Computed values

Al2CoRu [Fm-3m, No. 225], Mn at the Ru position (Mn_Ru), 1 out of 8
functional: PBE
unit-cell edge length a: 5.869 Å
mean distance between the dopant and its 8 nearest neighbours: 2.590 Å
relative change in volume per atom: -0.031 %

Sn2SSeTe2 [P3m1, No. 156]
functional: PBE+D3(BJ)
unit-cell edge length a: 3.911 Å
unit cell dimension c: 12.37 Å

TaMoTe4 [P-6m2], Sb substituting for Mo, 1 in 4
functional: rev-vdW-DF2
unit-cell edge length a: 3.699 Å
unit cell dimension c: 13.62 Å
mean distance between the dopant and its 6 nearest neighbours: 2.963 Å
relative change in volume per atom: 3.105 %

PtI2 [P-1], Au substituting for Pt, 1 in 12
functional: PBEsol
unit-cell edge length a: 6.763 Å
lattice parameter b: 6.898 Å
unit cell dimension c: 8.591 Å
mean distance between the dopant and its 4 nearest neighbours: 2.756 Å
relative change in volume per atom: 0.378 %

NiAs-type CrSb [P63/mmc]
functional: PBEsol
unit-cell edge length a: 3.945 Å
unit cell dimension c: 5.735 Å
mass per unit volume: 7.465 g/cm^3
average nearest-neighbour interatomic distance: 2.691 Å
shortest nearest-neighbor distance: 2.691 Å
expt.: a = 4.13, c = 5.45 Å (NiAs type), density = 7.11 g/cm³ (hexagonal, 298 K)

beta-Sn3N4 [P63/m], C substituting for N (site 1 of 2), 1 in 16
functional: PBEsol
unit-cell edge length a: 8.898 Å
unit cell dimension c: 3.427 Å
mean distance between the dopant and its 3 nearest neighbours: 2.101 Å
relative change in volume per atom: 1.296 %

AlScN2 [Pna2_1, No. 33]
functional: r²SCAN
unit-cell edge length a: 5.757 Å
lattice parameter b: 6.757 Å
unit cell dimension c: 4.985 Å
mass per unit volume: 3.423 g/cm^3
average nearest-neighbour interatomic distance: 1.933 Å
shortest nearest-neighbor distance: 1.876 Å

MoTaN2 [P3, No. 143]
functional: r²SCAN
unit-cell edge length a: 5.170 Å
unit cell dimension c: 5.759 Å

2H beta-gallium monoselenide
functional: PBE+D3(BJ)
unit-cell edge length a: 3.777 Å
unit cell dimension c: 15.96 Å
mass per unit volume: 5.009 g/cm^3
average nearest-neighbour interatomic distance: 2.467 Å
mean layer spacing: 7.981 Å
expt.: a = 3.755 Å (β (GaS type), β assignment uncertain), density = 5.03 g/cm³ (hexagonal)

IrCoGeSi [P21]
functional: r²SCAN
unit-cell edge length a: 4.592 Å
lattice parameter b: 4.724 Å
unit cell dimension c: 4.756 Å
mass per unit volume: 11.33 g/cm^3
average nearest-neighbour interatomic distance: 2.321 Å
conventional unit-cell parameter β: 91.24 deg

Pd2GeSi [Pmn2_1, No. 31]
functional: PBE
unit-cell edge length a: 3.461 Å
lattice parameter b: 5.828 Å
unit cell dimension c: 6.276 Å
mass per unit volume: 8.226 g/cm^3
average nearest-neighbour interatomic distance: 2.498 Å
shortest nearest-neighbor distance: 2.454 Å

GeSi5 [P-3m1, No. 164]
functional: PBEsol
unit-cell edge length a: 3.852 Å
unit cell dimension c: 19.08 Å

C40 tantalum disilicide, Ge at the Si position (Ge_Si), doped with 16.7% germanium
functional: PBEsol
unit-cell edge length a: 4.794 Å
unit cell dimension c: 6.584 Å
mean distance between the dopant and its 14 nearest neighbours: 2.861 Å
relative change in volume per atom: 1.716 %

B2NAs [C2/m, No. 12], C at the N position (C_N), doped with 25% carbon
functional: PBE
unit-cell edge length a: 12.24 Å
lattice parameter b: 2.754 Å
unit cell dimension c: 5.405 Å
mean distance between the dopant and its 3 nearest neighbours: 1.558 Å
relative change in volume per atom: -1.096 %

FeLiP [P4/nmm, No. 129]
functional: PBEsol
unit-cell edge length a: 3.660 Å
unit cell dimension c: 5.866 Å
mass per unit volume: 3.962 g/cm^3
average nearest-neighbour interatomic distance: 2.338 Å
shortest nearest-neighbor distance: 2.200 Å
expt.: a = 3.696 Å (single crystal)

δ′-dititanium nitride [I4_1/amd, No. 141]
functional: PBEsol
unit-cell edge length a: 4.108 Å
unit cell dimension c: 8.775 Å
expt.: a = 4.149, c = 8.786 Å (δ)

SiC (carborundum) [P-6m2, No. 187]
functional: rev-vdW-DF2
unit-cell edge length a: 3.097 Å
unit cell dimension c: 6.645 Å
mass per unit volume: 2.412 g/cm^3
average nearest-neighbour interatomic distance: 1.788 Å
mean layer spacing: 3.323 Å
expt.: SiC (4-layer polytype, P63mc): density = 3.21 g/cm³ (ceramic, sintered, mixed 4H/6H, powder with 0.6 wt% O)

NbFeSb [F-43m], Zr substituting for Nb, 1 in 8
functional: PBE
unit-cell edge length a: 5.974 Å
mean distance between the dopant and its 4 nearest neighbours: 2.643 Å
relative change in volume per atom: 1.057 %

LiH (lithium hydride) [Fm-3m, No. 225], Co at the Li position (Co_Li), 1 out of 27
functional: PBE
unit-cell edge length a: 4.006 Å
mean distance between the dopant and its 6 nearest neighbours: 1.791 Å
relative change in volume per atom: -1.419 %

SrBaSi4 [P2/m, No. 10], K at the Ba position (K_Ba), 1 out of 4
functional: PBEsol
unit-cell edge length a: 5.203 Å
lattice parameter b: 3.988 Å
unit cell dimension c: 6.889 Å
mean distance between the dopant and its 6 nearest neighbours: 3.231 Å
relative change in volume per atom: 0.034 %

Cd2TeSe [C222, No. 21], (110) biaxial strain ε = -3.6% (a {100} plane of the underlying cubic structure)
functional: PBEsol
unit-cell edge length a: 6.077 Å
lattice parameter b: 6.595 Å
unit cell dimension c: 6.043 Å

MnP-type platinum monosilicide, Ge at the Si position (Ge_Si), doped with 12.5% germanium
functional: PBEsol
unit-cell edge length a: 5.595 Å
lattice parameter b: 3.618 Å
unit cell dimension c: 5.952 Å
mean distance between the dopant and its 8 nearest neighbours: 2.651 Å
relative change in volume per atom: 1.169 %

NiAs-type ZrTe [P63/mmc]
functional: PBEsol
unit-cell edge length a: 3.691 Å
unit cell dimension c: 7.864 Å
mass per unit volume: 7.835 g/cm^3
average nearest-neighbour interatomic distance: 2.899 Å
shortest nearest-neighbor distance: 2.899 Å
expt.: a = 3.953, c = 6.647 Å (NiAs type, 298 K)

Co [Fd-3m]
functional: PBEsol
unit-cell edge length a: 6.403 Å
mass per unit volume: 8.947 g/cm^3
average nearest-neighbour interatomic distance: 2.394 Å
shortest nearest-neighbor distance: 2.264 Å
expt.: Co (hexagonal, P63/mmc): density = 8.9 g/cm³ (298 K)